| Crystal | Space group | Case | Functional | Remark | Result | measured |
|---|---|---|---|---|---|---|
| Ni2AgZn | Fm-3m | at 16 GPa | r2SCAN | - | lattice constant a 5.721 Å; density 10.31 g/cm³; mean distance to the nearest neighbour 2.477 Å; mean distance from the Ni site to its 8 nearest neighbours 2.477 Å | - |
| γ''-Ni3Nb | - | - | r2SCAN | - | lattice constant a 3.607 Å; lattice constant c 7.412 Å; density 9.264 g/cm³; mean distance to the nearest neighbour 2.550 Å; mean distance from Nb to its 12 nearest neighbours 2.574 Å | a = 3.624, c = 7.406 Å (γ'' (body-centred tetragonal)) |
| CaMgO2 | R-3m | biaxially strained by -2.4% in the (0001) plane | r2SCAN | - | lattice constant a 3.110 Å; lattice constant c 15.84 Å; density 3.617 g/cm³; mean distance to the nearest neighbour 2.192 Å; shortest distance from O to its first shell of neighbours 2.152 Å; longest distance from O to its first shell of neighbours 2.311 Å | - |
| B6P | R-3m | - | PBEsol | - | lattice constant a 5.970 Å; lattice constant c 11.78 Å; density 2.626 g/cm³; mean distance to the nearest neighbour 1.761 Å; shortest distance from P to its first shell of neighbours 1.909 Å; longest distance from P to its first shell of neighbours 1.909 Å | a = 5.984, c = 11.85 Å (rhombohedral), density 2.599 g/cm³ (boron carbide type, 300 K, pycnometric) |
| TiMgN2 | R-3m | biaxially strained by +2% in the (0001) plane | HSE06 | - | lattice constant a 3.058 Å; lattice constant c 14.80 Å; density 4.164 g/cm³; mean distance to the nearest neighbour 2.123 Å; shortest distance from Ti to its first shell of neighbours 2.090 Å; longest distance from Ti to its first shell of neighbours 2.090 Å | - |
| K4Na2AsP | P-6m2 | - | r2SCAN | - | lattice constant a 5.267 Å; lattice constant c 10.41 Å; density 2.046 g/cm³; mean distance to the nearest neighbour 3.229 Å | - |
| ZnCd2PbSe4 | Pm | - | HSE06 | - | lattice constant a 7.437 Å; lattice constant b 4.263 Å; lattice constant c 7.363 Å; density 5.824 g/cm³; mean distance to the nearest neighbour 2.595 Å; β of the conventional cell 96.58 ° | - |
| Cu5Cr | Cmmm | - | r2SCAN | not the ground state | lattice constant a 3.679 Å; lattice constant b 10.83 Å; lattice constant c 3.647 Å; density 8.448 g/cm³; mean distance to the nearest neighbour 2.541 Å | - |
| Pb2Y | Cmcm | biaxially strained by +0.75% in the (100) plane | r2SCAN | - | lattice constant a 4.497 Å; lattice constant b 16.94 Å; lattice constant c 4.528 Å; density 9.692 g/cm³; mean distance to the nearest neighbour 3.199 Å; shortest distance from Y to its first shell of neighbours 3.236 Å | Pb2Y (Cmcm): a = 4.55, b = 16.46, c = 4.45 Å (diffraction, on the paper's own axes) |
| In2S3 | Cm | - | r²SCAN+D3(BJ) | - | lattice constant a 6.676 Å; lattice constant b 3.780 Å; lattice constant c 9.313 Å; density 4.753 g/cm³; mean distance to the nearest neighbour 2.517 Å; mean distance from S to its 3 nearest neighbours 2.564 Å | In2S3 (β, I41/amd): density 4.613 g/cm³ (single crystal) |
| In2Ga4AlP7 | Imm2 | - | r2SCAN | - | lattice constant a 3.940 Å; lattice constant b 3.942 Å; lattice constant c 39.26 Å; density 4.098 g/cm³; mean distance to the nearest neighbour 2.407 Å; shortest distance from Ga to its first shell of neighbours 2.374 Å | - |
| HfTi2GeO8 | P2/m | - | HSE06 | - | lattice constant a 4.579 Å; lattice constant b 3.005 Å; lattice constant c 9.209 Å; density 6.222 g/cm³; mean distance to the nearest neighbour 1.936 Å; β of the conventional cell 90.26 ° | - |
| wolframite-type GaTaO4 | P2/c | -0.5% uniaxial strain along [100] | r2SCAN | - | lattice constant a 4.571 Å; lattice constant b 5.586 Å; lattice constant c 4.974 Å; density 8.228 g/cm³; mean distance to the nearest neighbour 1.925 Å; shortest distance from Ga to its first shell of neighbours 1.951 Å | GaTaO4 (P2/c): a = 4.594, b = 5.572, c = 4.968 Å (powder XRD, on the paper's own axes) |
| BCl3 | P63/m | at 3 GPa | HSE06+D3 | - | lattice constant a 5.758 Å; lattice constant c 6.045 Å; density 2.242 g/cm³; mean distance to the nearest neighbour 1.725 Å; shortest distance from B to its first shell of neighbours 1.725 Å; longest distance from B to its first shell of neighbours 1.725 Å | BCl3 (BCl3 type, P63/m) at ambient pressure: a = 6.08, c = 6.55 Å (108 K); BCl3 (hexagonal, P63) at ambient pressure: density 1.8 g/cm³ (calculated from unit cell) |
| InCu5 | C2/m | biaxially strained by +3% in the (001) plane | r2SCAN | - | lattice constant a 4.694 Å; lattice constant b 8.268 Å; lattice constant c 4.423 Å; density 8.868 g/cm³; mean distance to the nearest neighbour 2.564 Å; shortest distance from Cu to its first shell of neighbours 2.536 Å | - |
| VSCl | C2/m | - | rVV10 | - | lattice constant a 12.08 Å; lattice constant b 3.272 Å; lattice constant c 5.822 Å; density 3.456 g/cm³; mean distance to the nearest neighbour 2.369 Å; β of the conventional cell 98.46 ° | - |